First-principles data

[PET-OMat-S (machine-learned potential)] anti-CdCl2-type Cs₂O (R-3m, No. 166), (0001) in-plane biaxial strain of -1%: volume per atom = 36 Å³ per atom; vs lab value: unstrained Cs2O (R-3m): volume 33.10 Å³/atom (diffraction)
[LDA] PbMoS₂Se₂ (Cm, No. 8): density of states within about 0.2 eV of the Fermi energy = 0.446 states/eV per atom
[CHGNet 0.3.0 (machine-learned potential)] 2H-Si: volume per atom = 20 Å³ per atom; vs lab value: Si (Fd-3m): volume 20.02 Å³/atom (diffraction)
[AM05] Fe₄Co₃Ni (P4/mmm, No. 123): formation energy from the elements = 0.0 eV per atom
[PET-OMat-S (machine-learned potential)] Rb₂FCl (Pma2, No. 28): volume per atom = 33 Å³ per atom
[r2SCAN] LiMn₃Fe₂O₈ (R3m, No. 160), P = 3 GPa: density of states within about 0.4 eV of the Fermi energy = 0.659 states/eV per atom, spin polarisation near the Fermi level = -49.73 %, maximum local spin moment = 3.663 μB
[LDA+U] CrAlO₂Cl₂ (Pmm2, No. 25), +1.5% [010] uniaxial strain: net magnetic moment μ = 0.5 μB/atom
[PBEsol] MgIn₂Si₂ (P4mm, No. 99): ρ = 4.142 g/cc, average nearest-neighbor distance = 2.698 Å, unit-cell edge length a = 4.302 Å, c-axis lattice parameter = 6.718 Å, ⟨dNN⟩ (Mg site, 9-fold coordination) = 3.127 Å
[LDA] PdZn₃ (P-6m2, No. 187), lattice parameters set to PdAg₃ values: bulk modulus = 47 GPa
[PBE] ordered Ge₀.₅Sn₀.₅O₂ (Cmmm, No. 65): volume per atom = 11 Å³ per atom
[AM05] Fe₂PI (R-3m, No. 166): density of states within about 0.2 eV of the Fermi energy = 0.983 states/eV per atom, avg. Fermi velocity vF = 1.989 10⁵ m/s, spin polarisation near the Fermi level = -47.10 %, maximum local spin moment = 1.019 μB
[r2SCAN] GeSi₂N₄ (R3m, No. 160), P = 8 GPa: volume per atom = 9 Å³ per atom